Calculated properties

* face-centered cubic platinum: PBEsol bulk modulus 293 GPa [experiment: bulk modulus = 278.3 GPa (fcc)]
* Mo1 Re1 S4, sheet, uniaxial strain of +1% in the sheet plane, transverse to the shortest primitive vector, no Poisson relaxation: MS2 work function 4.6 eV
* rutile nickel fluoride (space group P42/mnm, tetragonal), +0.8% (001) biaxial strain: r2SCAN largest spin moment on one atom 1.740 μB, energy relative to the unstrained cell 0.572 meV/atom, mean in-plane stress, positive in tension 1.470 GPa [experiment: unstrained NiF2 (rutile, P42/mnm): ordered moment = 2 μB (for Ni)]
* B2 ZrRu (space group Pm-3m), -2.4% biaxial strain in the (001) plane: PET-OMAD-S (machine-learned potential) volume 16 Å³ per atom [experiment: unstrained ZrRu (Pm-3m): volume = 17.21 Å³/atom (diffraction)]
* Hf1 Se2 Te2 W1 (space group P-6m2, hexagonal), -1% strain applied along the [11-20] axis: PBEsol density of states within about 0.2 eV of the Fermi level 0.360 states/eV per atom
* Ge3 Ni1 Zr3 (space group C2/m, monoclinic): PBE lattice constant a 10.04 Å, lattice constant b 3.933 Å, lattice constant c 13.29 Å, β of the conventional cell 109.8 °
* rock-salt scandium phosphide: PET-MAD-S 1.6 (machine-learned potential) (remark: without LO-TO splitting) highest zone-center phonon frequency 291 cm⁻¹
* ordered GaAs0.75P0.25 (space group Cm, monoclinic): PBEsol mean electron effective mass 0.08 electron masses [experiment: GaAs0.75P0.25 (alloy, F-43m): electron mass = 0.15 m_e (5.7e+18 carriers per cm³, 300 K, n-type, reflectivity and Faraday rotation)]
* Ca2 O6 Sb1 Ta1 (space group I4/m, tetragonal): PBE mean electron effective mass 0.57 electron masses
* Fe3CoPd4Ni4 (space group Pmm2), -1.6% biaxial strain in the (001) plane: EAM (force field) volume 12 Å³ per atom
* As4 Ba2 Fe2 O1 Ti2 (space group I4/mmm, tetragonal), (001) biaxial strain, ε_∥ = +3.6%, ε_⊥ = 0: CHGNet 0.3.0 (machine-learned potential) energy relative to the unstrained cell 19.57 meV/atom, mean in-plane stress, positive in tension 4.094 GPa
* Zr2Ni2Ge3Si (space group Pm), +3.6% shear strain between [100] and [010]: MACE-MPA-0 (machine-learned potential) energy relative to the unstrained cell 2.739 meV/atom, shear stress 1.535 GPa